Compound	Symmetry	Case	Method	Remark	Net magnetic moment [μB/atom]	expt.
cubic Hf3ZrV2	Fd-3m	-	PBE	-	0.00	-
orthorhombic FeAlF5	Immm	uniaxial [010] strain of +2.25%	vdW-DF2	-	0.57	-
H2NiO2	P3m1	-	HSE06	not the ground state	0.40	-
monoclinic Ni3CdGe4O8	Pm	-	optB88-vdW	not the ground state	0.37	-
Nb4CrN5	I4/mmm	-	PBEsol	not the ground state	0.27	-
rhombohedral Li8VO6	R-3	-1% (0001) biaxial strain	PBE	-	0.07	-
Mo4FeCoB4	P4/m	-	revPBE	-	0.20	-
tetragonal TiVO4	I-4m2	-	PBE	-	0.17	-
NiFeOS	R3m	-	LDA	doubtful	0.59	-
cubic Cr3Ga2C	P4_132	-	PBE	-	0.56	-
monoclinic Nb2WMoO8	C2/m	-	RPBE+U	-	0.13	-
tetragonal BiFeO3	P4mm	-	rev-vdW-DF2	not the ground state	0.94	BiFeO3 (perovskite): saturation moment per atom = 0.01 μB (in a saturating field, 5 K, weak ferromagnetism of canted antiferromagnet, epitaxial film, SQUID magnetometry)
monoclinic VTi2S2Se4	C2/m	in the unit cell of VSn2S2Se4	PBE+D3(BJ)	-	0.15	-
monoclinic AgP2VSe6	C2	-	rSCAN	-	0.20	saturation moment per atom = 0.15 μB (isothermal magnetization)
orthorhombic TaCoCu	Cmcm	sheared by +1.5% between the [001] and [010] axes	PBEsol	-	0.18	-
orthorhombic FeCoB2	Pmc2_1	-	SCAN	-	0.27	-
trigonal Cu2Fe2Nb2O9	P-3c1	-	PBE+U	-	0.00	-
Fe2Co2PdNi	P4/mmm	-	PBE	-	1.69	-
cubic FePt	Pm-3m	-	AM05	not the ground state	1.72	FePt (P4/mmm): net moment = 1.7 μB/atom
orthorhombic SrPbNd4O8	Amm2	+3% (010) biaxial strain	r2SCAN+rVV10	-	0.86	-
orthorhombic TiZr2S6	Immm	-	WC	-	0.03	-
NiCl2	-	two-dimensional crystal, +1.2% in-plane biaxial strain	PBE+U	-	0.67	-
FeVO4	Cmmm	-	TPSS	-	0.23	-
orthorhombic FeSe	Cmme	at p = 4 GPa	HSE06	-	0.00	-
rhombohedral Mo3Ru3Co	R3m	+3% biaxial strain in (0001), no Poisson relaxation	PBEsol	-	0.15	-
trigonal VWSe2Te2	P3m1	in the unit cell of TaWSe2Te2	rev-vdW-DF2	-	0.14	-
monoclinic Ta3VO8	P2/m	-	LDA	-	0.21	-
cubic GeCr2O4	Fd-3m	-	r2SCAN	not the ground state	0.86	-
cubic PbFe2SnO6	Fm-3m	-	PBE	-	0.69	-
rhombohedral CuFeMn2O6	R3	-	HSE06	-	0.10	-
Mn4Ta4Si7	I4/mmm	-	PBE	-	0.29	-
rock salt TbSe	-	-	PBEsol	-	2.81	-